Calculated properties

[GFN1-xTB (tight binding)] GeSi2N4 [P21/m], uniaxially strained by -1.6% along [010]: volume = 11.7 Å^3/atom
[r2SCAN] NaCl-type NdTe: volume = 33.3 Å^3/atom [experiment: volume = 30.50 Å³/atom (diffraction)]
[revPBE] CO2 [Fd-3m]: volume = 10.8 Å^3/atom [experiment: CO2 (Pa-3): volume = 14.82 Å³/atom (150 K, diffraction)]
[MACE-MPA-0 (machine-learned potential)] L21 GaMnNi2, +3% biaxial strain parallel to (111): volume = 12.9 Å^3/atom
[PET-OMAD-S (machine-learned potential)] Nb: volume = 17.5 Å^3/atom [experiment: volume = 18.56 Å³/atom (diffraction)]
[rev-vdW-DF2] Hg2SeTe [C2/m]: volume = 27.1 Å^3/atom
[PBE] CdSb4 [P21/c]: volume = 34.0 Å^3/atom
[SevenNet-0 (machine-learned potential)] ScNbO4 [P-4m2]: volume = 10.7 Å^3/atom
[PBEsol] L12 Al3Lu [Pm-3m]: volume = 17.8 Å^3/atom
[PET-MAD-S 1.6 (machine-learned potential)] CuCsF2 [R-3m]: volume = 17.0 Å^3/atom
[SevenNet-0 (machine-learned potential)] In3TlAs4 [P3m1]: volume = 30.4 Å^3/atom
[PBE+D3(BJ)] HgZnAsI [P3m1]: volume = 29.3 Å^3/atom
[PBEsol] Bi2Ag [P6/mmm]: volume = 27.1 Å^3/atom
[PBE] SnSi7C8 [R3m], uniaxially strained by -1% along [11-20]: volume = 11.1 Å^3/atom
[PBE] Ga2FeCr [P4/mmm]: volume = 13.4 Å^3/atom
[MACE-MPA-0 (machine-learned potential)] In2NAs [R3m], uniaxially strained by +2% along [0001]: volume = 22.5 Å^3/atom
[GFN1-xTB (tight binding)] Bi2Se3 [Pnma], pressurized to 6 GPa: volume = 23.4 Å^3/atom [experiment: Bi2Se3 (Pnma) at ambient pressure: volume = 28.11 Å³/atom (diffraction)]
[EAM (force field)] Cu3Ni2 [C2/m], +2.4% biaxial strain parallel to (001): volume = 11.9 Å^3/atom
[PBE] Si7C [P-43m]: volume = 17.5 Å^3/atom
[MACE-MPA-0 (machine-learned potential)] In3GaS6 [R3], -3% biaxial strain in the (0001) plane: volume = 20.9 Å^3/atom
[PBEsol] Mg2CdSeTe2 [P3m1]: volume = 31.2 Å^3/atom
[PBE+D3(BJ)] wurtzite AlAs [P63mc]: volume = 22.8 Å^3/atom [experiment: AlAs (F-43m): volume = 22.67 Å³/atom (diffraction)]
[PBE] ZnCdMgTe3 [P3m1]: volume = 33.4 Å^3/atom
[PET-OMat-S (machine-learned potential)] MgZn7 [P-6m2]: volume = 15.7 Å^3/atom